First-principles data

Formula & Space group & Case & Method & Atomic volume [Å³ per atom] & observed \\
\hline
Nb2Ru3Ti & P4/mmm, tetragonal & - & DFT (PBEsol) & 15.0 & - \\
half-Heusler NbFeBi & F-43m & - & PET-OMAD-S (machine-learned potential) & 18.1 & - \\
antifluorite Li2Se & Fm-3m, cubic & at 8 GPa & PET-OMat-S+D3(BJ) (machine-learned potential) & 14.3 & Li2Se (Fm-3m) at ambient pressure: volume 18.05 Å³/atom (diffraction) \\
cubic CdF2 & - & - & MS2 & 13.2 & volume 13.03 Å³/atom (diffraction) \\
CsK2P & Fm-3m, cubic & - & PET-MAD-S 1.6+D3(BJ) (machine-learned potential) & 32.4 & - \\
LiBSnO4 & I-4 & - & PET-OMat-S (machine-learned potential) & 11.5 & - \\
GaBP2 & R3m & +3% biaxial strain in the (0001) plane & PET-MAD-S 1.6+D3(BJ) (machine-learned potential) & 16.3 & - \\
IrO2 & P42/mnm & at 3 GPa & DFT (PBEsol) & 10.4 & IrO2 (P42/mnm) at ambient pressure: volume 10.68 Å³/atom (diffraction) \\
Al & Fm-3m & at 2.5 GPa & EAM (force field) & 16.1 & Al (Fm-3m) at ambient pressure: volume 16.60 Å³/atom (diffraction) \\
Cu3Sb & Fm-3m, cubic & - & SCAN & 14.5 & - \\
B2 GaRu & Pm-3m & - & DFT (PBE) & 13.9 & volume 13.64 Å³/atom (diffraction) \\
ordered ZnS0.5Te0.5 & R3m, rhombohedral & - & DFT (PBEsol) & 23.4 & - \\